DFT results

When neutral V_S (site 2 of 2) in Ge7S2Se3Te2 (Cm, monoclinic) (calculated in a cell of 42 atoms) is calculated with B3LYP+SOC, the computed largest gap near EF is 0.587 eV and the computed energy of the lowest unoccupied state relative to the highest occupied state is 0.587 eV.
We ran HISS on ordered Mg0.5Cd0.5S0.5Se0.5 (P3m1, trigonal) and found that its computed largest gap near EF is 3.225 eV and its computed energy of the lowest unoccupied state relative to the highest occupied state is 3.225 eV.
When Au_Y (site 2 of 4) in Y4Ba3O9 (R3, rhombohedral) (1-in-8 replacement) is calculated with r2SCAN+D3(BJ)-ATM (remark: doubtful: the cell's symmetry or starting geometry may have kept it from a lower structure), the computed largest gap near EF is 2.082 eV and the computed energy of the lowest unoccupied state relative to the highest occupied state is 0.867 eV. When undoped Y4Ba3O9 (R3) is measured, the band gap is 5.59 eV (powder, diffuse reflectance).
When AgCs2F5 (P4/mmm, tetragonal) is calculated with DFT-r2SCAN, the computed largest gap near EF is 4.017 eV and the computed energy of the lowest unoccupied state relative to the highest occupied state is 0.000 eV.
We ran r2SCAN50 on Pb7S3Se3Te (Cm, monoclinic) and found that its computed largest gap near EF is 2.472 eV and its computed energy of the lowest unoccupied state relative to the highest occupied state is 2.472 eV.
We ran DFT-HSE06 on neutral V_Ti in TiIn2CaO6 (R3, rhombohedral) (calculated in a cell of 40 atoms) and found that its computed largest gap near EF is 2.220 eV, its computed energy of the lowest unoccupied state relative to the highest occupied state is 0.508 eV, its total magnetic moment per cell is 4 Bohr magnetons and its largest local spin magnetic moment μ_spin is 0.617 Bohr magnetons.
When a neutral Mo-on-Hg antisite in HgMoO4 (C2/c) (24-atom cell) is calculated with DD-RSH-CAM (remark: doubtful), the computed largest gap near EF is 1.270 eV.
We ran DFT-PBEsol on ordered PbSe0.5S0.5 (P4/nmm, tetragonal) and found that its computed largest gap near EF is 0.316 eV and its computed energy of the lowest unoccupied state relative to the highest occupied state is 0.316 eV. As measured, PbSe0.5S0.5 (alloy, Fm-3m) has a band gap of 0.33 eV (300 K).
When O_N (next to 5 Al and 1 Ga) in Al2GaN3 (P4/nmm, tetragonal) (1-in-24 replacement) is calculated with DFT-HSE06 (remark: doubtful), the computed largest gap near EF is 2.646 eV, the total magnetic moment per cell is 0.000 Bohr magnetons and the largest local spin magnetic moment μ_spin is 0.000 Bohr magnetons. Experimentally, Al2GaN3 (alloy, P63mc) has a band gap of 4.87 eV (film, optical transmittance and reflectance).
We ran r2SCAN+D3(BJ) on BiSF (Pnma) and found that its computed largest gap near EF is 2.316 eV and its computed energy of the lowest unoccupied state relative to the highest occupied state is 2.316 eV.
We ran GAM on Te_S (site 2 of 3) in SnZnCu2S3Se (P1, triclinic) (1-in-12 replacement) and found that its computed largest gap near EF is 0.393 eV and its computed energy of the lowest unoccupied state relative to the highest occupied state is 0.393 eV.
We ran HISS on Sn_Si in a sheet of SiTe2 (1-in-8 replacement) and found that its computed largest gap near EF is 2.219 eV and its computed energy of the lowest unoccupied state relative to the highest occupied state is 2.219 eV.
We ran DSH on Ir_Si in sinoite (Si2N2O) (1-in-24 replacement) and found that its computed largest gap near EF is 4.142 eV, its computed energy of the lowest unoccupied state relative to the highest occupied state is 4.142 eV, its total magnetic moment per cell is 1 Bohr magnetons and its largest local spin magnetic moment μ_spin is 0.490 Bohr magnetons.
We ran DFT-HSE06 on ferroelectric NbLiO3 and found that its computed largest gap near EF is 5.036 eV and its computed energy of the lowest unoccupied state relative to the highest occupied state is 5.036 eV. Measurements on NbLiO3 (R3c) find an optical gap of 3.85 eV (single crystal, congruent composition, absorption edge at 322 nm).
When neutral I_Mg (site 1 of 2) in AgMg2O6I (R3, rhombohedral) (calculated in a cell of 40 atoms) is calculated with TM, the computed largest gap near EF is 1.417 eV and the computed energy of the lowest unoccupied state relative to the highest occupied state is 0.200 eV.
When BeCdSn2As4 (I-42m) is calculated with DFT-HSE06, the computed largest gap near EF is 0.643 eV and the computed energy of the lowest unoccupied state relative to the highest occupied state is 0.643 eV.
When Se substituting for S in AgPS (Pnma) (1 in 8) is calculated with M06-SX, the computed largest gap near EF is 0.973 eV and the computed energy of the lowest unoccupied state relative to the highest occupied state is 0.973 eV.
When Rb3SbF6 (R3, rhombohedral) is calculated with HISS, the computed largest gap near EF is 6.481 eV and the computed energy of the lowest unoccupied state relative to the highest occupied state is 6.481 eV.
We ran SCAN+rVV10 on Ag_Ca in brownmillerite-type Al2Ca2O5 (1-in-8 replacement) and found that its computed largest gap near EF is 3.215 eV and its computed energy of the lowest unoccupied state relative to the highest occupied state is 0.630 eV.
When a neutral Sc vacancy (site 5 of 6) in YSc6GaN8 (Pmm2) (32-atom cell) is calculated with DFT-r2SCAN (remark: doubtful: the moment doesn't fit the electron count, so bands are partly filled on this k-mesh), the computed largest gap near EF is 0.523 eV and the computed energy of the lowest unoccupied state relative to the highest occupied state is 0.000 eV.
When vanadium incorporated on the Cd sublattice in wurtz-stannite CdAg2SiS4 (1-in-4 replacement) is calculated with r2SCAN+rVV10, the computed largest gap near EF is 0.784 eV and the computed energy of the lowest unoccupied state relative to the highest occupied state is 0.784 eV. As measured, undoped CdAg2SiS4 (Pmn21) has a band gap of 2.56 eV (powder, diffuse reflectance).
When ordered Ga0.25Al0.75N (P-4m2, tetragonal) is calculated with DFT-HSE06, the computed largest gap near EF is 4.453 eV and the computed energy of the lowest unoccupied state relative to the highest occupied state is 4.453 eV. When Ga0.25Al0.75N (alloy, P63mc) is measured, the band gap is 5.2 eV (film, doped, 295 K, photoluminescence).
When Cd substituting for Pb in α-PbO (P4/nmm) (1 in 16) is calculated with rVV10, the computed largest gap near EF is 1.392 eV and the computed energy of the lowest unoccupied state relative to the highest occupied state is 1.392 eV. In experiments on undoped PbO (tetragonal, P4/nmm), the band gap is 1.9 eV (indirect).
When a neutral Br interstitial in TaCl3Br (Immm) (30-atom cell) is calculated with HSE06+D3(BJ), the computed largest gap near EF is 1.383 eV, the computed energy of the lowest unoccupied state relative to the highest occupied state is 1.383 eV, the total magnetic moment per cell is 1 Bohr magnetons and the largest local spin magnetic moment μ_spin is 0.314 Bohr magnetons.